First-principles data

formula, symmetry, case, method, remark, result, experiment
Y2Co2Ga, Cmmm, -, PBEsol, -, length of lattice vector a 3.704 angstrom; b-axis length 12.83 angstrom; lattice parameter c 3.850 angstrom; crystal density 6.631 g cm⁻³; average nearest-neighbour interatomic distance 2.537 angstrom; shortest interatomic distance 2.249 angstrom, -
Ba2Sr2Pd, P4/mmm, -, r²SCAN, -, length of lattice vector a 6.344 angstrom; lattice parameter c 6.216 angstrom, -
Ag3AuIn8, P422, -, PBEsol, "doubtful: the k-mesh, or the interpolation on it, may be too coarse", length of lattice vector a 6.767 angstrom; lattice parameter c 5.693 angstrom, -
Rb2AgTaS4, Fddd, -, HSE06, -, length of lattice vector a 6.004 angstrom; b-axis length 13.90 angstrom; lattice parameter c 23.92 angstrom; crystal density 3.913 g cm⁻³; average nearest-neighbour interatomic distance 2.624 angstrom; shortest interatomic distance 2.284 angstrom, "a = 5.953, b = 13.56, c = 23.5 Å (diffraction, on the paper's own axes)"
indium antimonide (InSb), P3m1, "Si_{Sb} center, 1 in 18", r²SCAN, -, length of lattice vector a 4.598 angstrom; lattice parameter c 7.572 angstrom; average distance from the impurity site to the 4 nearest atoms 2.605 angstrom; relative change in volume per atom -1.548 %, -
Co2PdNiTe6, R3, -, PBEsol, -, length of lattice vector a 6.750 angstrom; lattice parameter c 15.80 angstrom, -
SrAg2SiTe4, I222, "Sb_{Si} center, 1 in 4", r²SCAN, -, length of lattice vector a 7.523 angstrom; b-axis length 7.900 angstrom; lattice parameter c 8.536 angstrom; average distance from the impurity site to the 4 nearest atoms 2.838 angstrom; relative change in volume per atom 2.252 %, -
HfRh6Ge3P, P-6m2, -, r²SCAN, -, length of lattice vector a 7.038 angstrom; lattice parameter c 3.758 angstrom, -
ordered Mg0.5Zn1.5Rh, P2_1/m, -, r²SCAN, -, length of lattice vector a 5.232 angstrom; b-axis length 4.046 angstrom; lattice parameter c 7.999 angstrom; crystal density 8.376 g cm⁻³; average nearest-neighbour interatomic distance 2.584 angstrom; β (conventional cell) 93.45 degrees, -
LaRhNP, P4/nmm, -, r²SCAN, -, length of lattice vector a 3.919 angstrom; lattice parameter c 8.216 angstrom; crystal density 7.546 g cm⁻³; average nearest-neighbour interatomic distance 2.046 angstrom; shortest interatomic distance 1.681 angstrom, -
cubic rhenium trioxide, -, -, r²SCAN, -, length of lattice vector a 3.746 angstrom, a = 3.734 Å (simple cubic)
Ti2Nb4Co7, R3m, "Hf_{Ti} center (15-fold site), 1 in 8", r²SCAN, -, length of lattice vector a 4.851 angstrom; lattice parameter c 26.19 angstrom; average distance from the impurity site to the 15 nearest atoms 2.932 angstrom; relative change in volume per atom 0.625 %, -
SrTl2SnCl6, R3, -, HSE06, -, length of lattice vector a 7.803 angstrom; lattice parameter c 19.40 angstrom, -
ordered Sc2AgIn0.5Al0.5, R-3m, -, r²SCAN, -, length of lattice vector a 4.882 angstrom; lattice parameter c 23.98 angstrom; crystal density 5.410 g cm⁻³; average nearest-neighbour interatomic distance 2.928 angstrom; shortest interatomic distance 2.895 angstrom, -
Zr2PS2, R-3m, -, r²SCAN+D3(BJ), -, length of lattice vector a 3.674 angstrom; lattice parameter c 26.69 angstrom, -
inverse trirutile WV2O6, -, "Cu_{W} center, 1 in 4", r²SCAN, -, length of lattice vector a 4.603 angstrom; lattice parameter c 8.851 angstrom; average distance from the impurity site to the 6 nearest atoms 2.078 angstrom; relative change in volume per atom -0.979 %, -